1. zircon-type ZrSiO<sub>4</sub>: SevenNet-0 (machine-learned potential) V/N 11.3 Å³/atom [experiment: volume = 10.97 Å³/atom (diffraction)]
2. CrPt (Pmma), -1% biaxial strain in the (001) plane: GGA-PBEsol V/N 13.1 Å³/atom